SevenNet-l3i5 (machine-learned potential) predicts that Cd2ZnTe3 in I-4m2 has a V/N of 34.0 A^3/atom.
DFT (LDA) gives Zr12MnCoTe4 in P-62m (biaxial ε∥ = +2%, (0001) plane) a V/N of 20.5 A^3/atom.
DFT-PBEsol gives Pb3HfZrSnO9 in P3m1 a V/N of 14.1 A^3/atom.
DFT-PBEsol predicts that RhAgCuAl in F-43m has a V/N of 14.0 A^3/atom.
r²SCAN+D3(BJ) predicts that CuCdSnO3 in P4mm has a V/N of 13.0 A^3/atom.
DFT (r2SCAN) gives rhombohedral Al4C3 (biaxial ε∥ = -3%, (0001) plane) a V/N of 10.8 A^3/atom. In experiments on unstrained Al4C3 (R-3m), the volume is 11.42 Å³/atom (diffraction).
DFT-PBE predicts that CaMn4Al8 in I4/mmm has a V/N of 15.3 A^3/atom.
GFN1-xTB (tight binding) predicts that ordered CoGe0.25Si0.75 in P21 (+1.2% [010] uniaxial strain) has a V/N of 12.7 A^3/atom.
DFT-PBE predicts that GeSiN2O in P21 (biaxial ε∥ = +0.75%, (100) plane) has a V/N of 13.3 A^3/atom.
DFT-PBEsol predicts that Ta3IrSi4 in Pm has a V/N of 14.9 A^3/atom.
DFT-PBEsol predicts that MgSnN2 in P3m1 (at a pressure of 8 GPa) has a V/N of 13.3 A^3/atom.
DFT (r2SCAN) predicts that half-Heusler YPtBi (+2% [111] uniaxial strain) has a V/N of 25.3 A^3/atom.